First-principles data

## Mg2CdZn3O6 [R3], +1.2% uniaxial strain along [0001]
PET-OMat-S (machine-learned potential) results
remark: without LO-TO splitting
highest Γ-point phonon frequency: 557 cm⁻¹

## TiCoBi [F-43m], on the lattice of ZrCoBi
PET-OMat-S (machine-learned potential) results
remark: without LO-TO splitting
highest Γ-point phonon frequency: 184 cm⁻¹

## Ca2PbCl6 [P-3m1]
SevenNet-0 (machine-learned potential) results
remark: without LO-TO splitting
highest Γ-point phonon frequency: 221 cm⁻¹

## HfSi2C2Sn [Imm2]
PET-OMAD-S (machine-learned potential) results
remark: without LO-TO splitting
highest Γ-point phonon frequency: 851 cm⁻¹

## ScTaO4 (scandium tantalate) [Pnc2], +0.8% uniaxial strain along [001]
PBEsol results
remark: without LO-TO splitting
highest Γ-point phonon frequency: 840 cm⁻¹

## cubic lithium bismuthide, -2.25% uniaxial strain along [111], other dimensions held
PET-OMat-S (machine-learned potential) results
remark: without LO-TO splitting
highest Γ-point phonon frequency: 338 cm⁻¹

## B3 aluminum arsenide, -4.5% biaxial strain in the (001) plane
PBE results
remark: without LO-TO splitting
highest Γ-point phonon frequency: 371 cm⁻¹
experimental value: unstrained AlAs (zinc blende, F-43m): highest zone-centre phonon 363 cm⁻¹ (Raman)

## CsCl-type nickel monoaluminide, -0.8% uniaxial strain along [001]
PBE results
remark: without LO-TO splitting
highest Γ-point phonon frequency: 291 cm⁻¹